DFT results

## tetragonal Ta<sub>2</sub>Co (No. 140), uniaxial strain ε = +1.5% along [110]
DFT-r2SCAN results
lattice parameter along the a axis: 6.103 Å
c-axis lattice parameter: 4.958 Å
mass density: 15.14 g/cm³
mean distance to the closest neighbouring atom: 2.562 Å
shortest center-to-vertex distance in the Co coordination polyhedron: 2.479 Å
maximum distance from Co to its first-shell neighbors: 2.620 Å
measured: unstrained Ta2Co (I4/mcm): a = 6.116, c = 4.969 Å (diffraction)

## monoclinic C<sub>4</sub>H<sub>9</sub>NO<sub>4</sub>S (No. 7)
DFT (LDA) results
calculated direct band gap: 4.003 eV

## cubic CoAl<sub>2</sub> (No. 225)
DFT-r2SCAN results
B<sub>0</sub>: 127 GPa

## tetragonal Y<sub>2</sub>Ni<sub>4</sub>InSi<sub>3</sub> (No. 115)
SevenNet-l3i5 (machine-learned potential) results
G<sub>Hill</sub>: 40.02 GPa
Hill-averaged Young's modulus: 109.0 GPa
elastic constant C<sub>11</sub>: 179.3 GPa
elastic constant C<sub>12</sub>: 102.0 GPa
elastic constant C<sub>13</sub>: 112.1 GPa
elastic constant C<sub>33</sub>: 170.7 GPa

## rhombohedral CdGa<sub>4</sub>Sb<sub>4</sub>S (No. 160), uniaxially strained by +2.4% along [11-20], zero transverse strain
WC results
strain energy: 4.541 meV/atom
uniaxial normal stress (compression negative): 2.104 GPa

## rhombohedral Ga<sub>5</sub>N<sub>3</sub>As<sub>2</sub> (No. 160)
SG4 results
remark: doubtful: it includes the strain energy of another functional's geometry
E<sub>f</sub>: -0.10 eV/atom

## Bi3AsS3 (P21/m)
DFT-PBEsol results
lattice parameter along the a axis: 8.063 Å
unit-cell parameter b: 4.121 Å
c-axis lattice parameter: 11.31 Å
mass density: 7.160 g/cm³
mean distance to the closest neighbouring atom: 2.715 Å
lattice angle β of the conventional cell: 100.1 deg

## tetragonal Sr<sub>3</sub>Tl (No. 123), cell parameters taken from Sr<sub>3</sub>Al
DFT-r2SCAN results
B<sub>0</sub>: 21 GPa